First-principles data

formula, space group, system, lab value, functional, remark, result
YAg₄SnSb₂Te₈, "C2/m, no. 12", "(121) facet, slab: large", -, the study of adsorption in BEEF-vdW (on RPBE's structures), -, σ_BEEF-vdW(ΔE_ads(H)) 0.10 eV; BEEF-vdW uncertainty in the adsorption energy of CO 0.15 eV; BEEF-vdW error estimate for the adsorption energy of H relative to that of CO 0.15 eV
LaNiO₃, "R3̄c, no. 167", -, -, "r²SCAN, with faces that a learned potential relaxed and DFT didn't", -, formation energy of a 5 nm nanoparticle from MLIP-relaxed slabs (no DFT relaxation) -2.349 eV/atom
NaBa2PI2, P-3m1, (01-12) surface, -, r²SCAN+rVV10, -, semilocal ionization energy 3.63 eV; electron affinity (semilocal DFT) 1.95 eV
Sr₃Ir₂O₉, "R3̄c, no. 167", (112̄0) facet, -, r²SCAN, -, surface formation energy 0.65 J m-2
MgIn3Te4, Pm-3m, -, -, r²SCAN, -, net spin moment 0.00 μB/atom
IrS₂, "Pnma, no. 62", -, -, a search for surface states (r²SCAN), may differ on a face or cut of like energy, semilocal-DFT surface bandgap 0.00 eV
Co2Ir5Zn, P-6m2, -, -, r²SCAN, -, mass per unit volume 17.65 g/cm3; E_hull (compound itself excluded from the hull) 47 meV per atom; cohesive energy per atom 5.83 eV/atom; density of states at the Fermi energy 0.67 per eV per atom
InGaS₃, "P3c1, no. 158", -, InGaS3 (P61): band gap = 2.73 eV (imaging spectroscopic ellipsometry), HSE, -, calculated band gap Eg 2.02 eV
Ca₃Cd₂As₂Se₂, "R3̄m, no. 166", -, -, HSE, -, calculated Eg^dir 1.53 eV
Ti₂TaWC₄, "P6₃mc, no. 186", -, -, "a learned potential, on a structure that the potential relaxed and DFT didn't", -, "MLIP-relaxed volume (no DFT relaxation) 10.32 Å3/atom; ΔEf with both energy and relaxation from an ML potential instead of DFT -0.658 eV/atom; MLIP energy above competing phases (MLIP-relaxed structure, no DFT relaxation) 78 meV per atom"
YRh₂, "P6₃/mmc, no. 194", -, -, r²SCAN, -, shear modulus of elasticity 54 GPa; elastic modulus (E) 145 GPa
CaYCrNbO₆, "Pc, no. 7", -, -, HSE, -, calculated band gap Eg 1.32 eV
Ti₆PdGe, "Pm3̄, no. 200", -, -, r²SCAN, -, bulk modulus 137 GPa
NaLiBi2O6, P-1, -, -, HSE, -, mean atomic volume 13.6 Å3/atom
NaRhBi, "I4/mmm, no. 139", face: (0 0 1), -, "r²SCAN+rVV10, with faces that a learned potential relaxed and DFT didn't", -, formation energy of a 5 nm nanoparticle from MLIP-relaxed slabs (no DFT relaxation) -0.113 eV/atom
Ti₃CuAu₂, "P4/nmm, no. 129", (001) facet, -, r²SCAN, -, E_vac − EF 4.69 eV
Na₆Nb₅MoOF₃₅, "P1, no. 1", -, -, optB86b-vdW, -, net spin moment 0.00 μB/atom
U₄Zr₅C₉, "I4/mmm, no. 139", -, -, GGA-PBEsol, -, shear modulus of elasticity 106 GPa; elastic modulus (E) 274 GPa
Cr₄ZrN₅, "R3̄m, no. 166", (101̄4) facet, -, r²SCAN, -, surface formation energy 2.23 J m-2
Bi₈Al₂CrSi₉O₃₆, "Pm, no. 6", -, -, HSE, -, calculated Eg^dir 2.84 eV
Na₆CrO₄(O₂)₂, "P31m, no. 157", -, -, r²SCAN, -, calculated Eg^dir 0.67 eV
La₃GaN, "Imma, no. 74", (101) facet, -, r²SCAN, -, surface formation energy 0.82 J m-2
LiMgNiZn₃, "R3m, no. 160", (101̄1) facet, -, r²SCAN, "on the NiZn2 side of (10−11), nearest to Ni", energy barrier for dissociating gaseous H₂ on the surface (r²SCAN) 0.04 eV
CdGa₂SiP₄, "Pmn2₁, no. 31", -, -, HSE, -, calculated band gap Eg 2.17 eV
Ca₁₅Mg₆Sb₄As₂S₁₂, "C2/m, no. 12", (315̄) facet, -, r²SCAN+rVV10, may be polar, surface formation energy 0.69 J m-2
Mg11ZnP4N4, P1, -, -, "r²SCAN, without spin-orbit coupling, at 300 K", -, electron effective mass for density of states calculations 0.33 mₑ; DOS effective mass md* for holes 0.67 mₑ
BiTi₂Ta(PO₄)₆, "R3, no. 146", -, -, r²SCANh, -, net spin moment 0.00 μB/atom
TiO₂, "I4/mmm, no. 139", "(110) facet, on: cation", -, r²SCAN+U, -, "E_ads (H₂O, metal/metalloid ion site) -0.59 eV; E_ads (NH₃, metal/metalloid ion site) -0.75 eV; ΔΔE_ads(H₂O − NH₃) at a metal/metalloid ion site 0.15 eV"
KAgS, "P4/nmm, no. 129", -, -, HSE, -, calculated Eg^dir 1.75 eV; calculated energy gap including spin-orbit interaction 1.74 eV
Pd₅Se₄, "I4/m, no. 87", -, -, DFT-LDA, -, shear modulus of elasticity 18 GPa; elastic modulus (E) 52 GPa
MgGeTeO₆, "P3̄1c, no. 163", -, -, r²SCAN, -, ion-clamped dielectric constant (r²SCAN) 3.47
AlHfF₇, "P2₁/c, no. 14", -, -, r²SCAN, -, ion-clamped dielectric constant (r²SCAN) 2.28